Calculated properties

SrCu2Se2 (P-3m1, trigonal) | r²SCAN | computed VBM–CBM gap 0.95 eV
Rh3PtAl4 (Pmmm) | r²SCAN | computed VBM–CBM gap 0.00 eV
InGaSeTe (P3m1, trigonal), free-standing 2D crystal, 2 layers | rVV10 (remark: doubtful: the gap is so narrow that the bands may be crossed or inverted) | computed VBM–CBM gap 0.12 eV
In3AlSb4 (Amm2, orthorhombic) | r²SCAN | computed VBM–CBM gap 0.44 eV
FePt4Zn (P4/mmm, tetragonal), (110) surface, 7.7 Å film | HSE03 | computed VBM–CBM gap 0.00 eV
CaMg5La2 (I4/mmm, tetragonal) | r2SCAN+SOC | computed VBM–CBM gap 0.00 eV
TaVO5 (P4/n, tetragonal) | HSE | computed VBM–CBM gap 3.26 eV
HfCuSi2, (100)-oriented slab, about 7 Å thick, with Ni for the outermost Cu | HSE | computed VBM–CBM gap 0.00 eV
CaZrV2O8 (I-4m2, tetragonal) | r²SCAN | computed VBM–CBM gap 2.89 eV
LaCN2F (P2_1/m, monoclinic), (110) surface, 6.3 Å film | r2SCAN+rVV10 (remark: doubtful: the cells may differ in a second way, such as a distortion that only some of them made, so their differences needn't come from the stated change) | computed VBM–CBM gap 3.87 eV
P4Se3S3 (P2_1, monoclinic) | mTASK | computed VBM–CBM gap 3.22 eV
CdZnS2 (I-42d, tetragonal), (110) surface, 7.9 Å film | rMS-RPBEl | computed VBM–CBM gap 2.37 eV
Tl2O (R-3m), sheet, 1 layer | rev-vdW-DF2 | computed VBM–CBM gap 0.99 eV
In5As2Sb3 (R-3m), (11-20) surface, 6.1 Å film | HSE | computed VBM–CBM gap 0.00 eV [observed: bulk InAs0.4Sb0.6 (alloy, F-43m): optical gap = 0.1 eV (298 K, approximate composition of gap minimum; may be raised by Moss-Burstein shift, optical absorption)]
W4SnS10 (Cm, monoclinic), free-standing 2D crystal, 2 layers | r2SCAN+D3(BJ) (remark: doubtful: the gap is so narrow that the bands may be crossed or inverted) | computed VBM–CBM gap 0.10 eV
YScAl4N6 (Pm, monoclinic) | HSE | computed VBM–CBM gap 2.47 eV
MgZrSb2 (P-3m1, trigonal) | r2SCAN+SOC | computed VBM–CBM gap 0.00 eV
Ca3In3Sn2 (Cmcm), (110) surface, 8.7 Å film | HISS | computed VBM–CBM gap 0.00 eV
Cs3TeO4F (P-43m) | HSE | computed VBM–CBM gap 5.11 eV
Cu3Sn (I4/mmm, tetragonal), (100) surface, 3.8 Å film | HSE | computed VBM–CBM gap 0.00 eV [observed: bulk Cu3Sn (phase not stated): band gap = 0 eV (a metal, no gap)]
La2CrO6 (C2/c, monoclinic), (001) surface, 8.0 Å film | r2SCAN+rVV10 | computed VBM–CBM gap 2.23 eV [observed: bulk La2CrO6 (C2/c): band gap = 2.39 eV (powder, diffuse reflectance absorption edge)]
LiCu2Si (Fm-3m), (110) surface, 8.0 Å film | WC | computed VBM–CBM gap 0.00 eV
Mg4SiGe (P4/mmm, tetragonal) | r2SCAN0 | computed VBM–CBM gap 1.16 eV
InGaS2 (Cm), sheet, 1 layer | HSE03 | computed VBM–CBM gap 2.53 eV